{"compound": "melilite-type Na2LiBe2F7", "method": "r²SCAN", "electronic permittivity": 1.78, "lowest optical vibration [cm⁻¹]": 34, "highest vibration at Γ, with the longitudinal shift [cm⁻¹]": 1026, "polar coupling factor 1/ε∞ − 1/ε0": 0.405}
{"compound": "K2NiF5", "space_group": "No. 19", "method": "r2SCAN+U", "shear modulus [GPa]": 23, "Young's modulus [GPa]": 57}
{"compound": "wurtzite BeTe", "system": "temperature: 300", "method": "Boltzmann equation in r2SCAN", "mean lattice thermal conductivity at 300 K by the Boltzmann equation in r2SCAN [W/(m K)]": 60.36, "lattice thermal conductivity in its worst direction at 300 K by the Boltzmann equation in r2SCAN [W/(m K)]": 58.14, "ratio of the best direction's lattice thermal conductivity to the worst's at 300 K by the Boltzmann equation in r2SCAN": 1.06, "mean width of the phonons, as a share of their frequency, at 300 K by the Boltzmann equation in r2SCAN [%]": 0.25, "share of the lattice thermal conductivity that is tunnelling between modes at 300 K by the Boltzmann equation in r2SCAN [%]": 0.05}
{"compound": "NiCo2(AsO4)2", "space_group": "No. 12", "system": "temperature: 300", "method": "Boltzmann equation in the hybrid HSE06", "remark": "without scattering by spins", "mean lattice thermal conductivity in HSE06 at 300 K [W/(m K)]": 9.1, "lattice thermal conductivity in its worst direction at 300 K by the Boltzmann equation in HSE06 [W/(m K)]": 8.23, "ratio of the best direction's lattice thermal conductivity to the worst's at 300 K by the Boltzmann equation in HSE06": 1.23}
{"compound": "Ruddlesden-Popper Ba2SnO4", "space_group": "No. 139", "method": "r2SCAN+rVV10", "density [g/cm³]": 6.66, "energy above competing phases [meV/atom]": -29, "cohesive energy [eV/atom]": 5.43, "expt.": "Ba2SnO4 (I4/mmm): density = 6.4 g/cm³ (nanostructure, experimental, nanocrystalline powder, hydrostatic in toluene)"}
{"compound": "MgCoB4", "space_group": "No. 65", "system": "spin-orbit: if heavy", "method": "r2SCAN with the coupling to phonons", "Sommerfeld coefficient γ in r2SCAN, with any correction for spin-orbit coupling [mJ/(mol K²)]": 2.17}
{"compound": "Na8Cu4Ti3SnO16", "space_group": "No. 2", "method": "r2SCAN+U", "lowest optical vibration at Γ [cm⁻¹]": 99}
{"compound": "Sc3ZrN4", "space_group": "Cmmm", "method": "r²SCAN", "formation energy [eV/atom]": -2.2}
{"compound": "Li8InGa7Te16", "space_group": "No. 3", "method": "r2SCAN+rVV10", "shear modulus [GPa]": 14, "Young's modulus [GPa]": 36}
{"compound": "Ca2BeN2", "space_group": "No. 139", "system": "temperature: 300", "method": "Boltzmann equation in PET-MAD, on a structure that the potential relaxed and DFT didn't", "share of the lattice thermal conductivity that is tunnelling between modes at 300 K by the Boltzmann equation in a learned potential [%]": 1.28, "share of the heat-carrying phonons' scattering that is by four-phonon collisions at 300 K by the Boltzmann equation in a learned potential [%]": 9.1, "free path beyond which half of the heat is carried at 300 K by the Boltzmann equation in a learned potential [nm]": 26.5, "lattice thermal conductivity along a at 300 K by the Boltzmann equation in a learned potential [W/(m K)]": 15.00, "lattice thermal conductivity along b at 300 K by the Boltzmann equation in a learned potential [W/(m K)]": 15.00, "lattice thermal conductivity along c at 300 K by the Boltzmann equation in a learned potential [W/(m K)]": 12.42}
{"compound": "CuAlGe2P4", "space_group": "No. 82", "method": "r2SCAN+rVV10", "bulk modulus [GPa]": 95}
{"compound": "SbAsO4", "space_group": "No. 11", "method": "r2SCAN+rVV10", "volume [Å³/atom]": 15, "expt.": "volume = 14.65 Å³/atom (diffraction)"}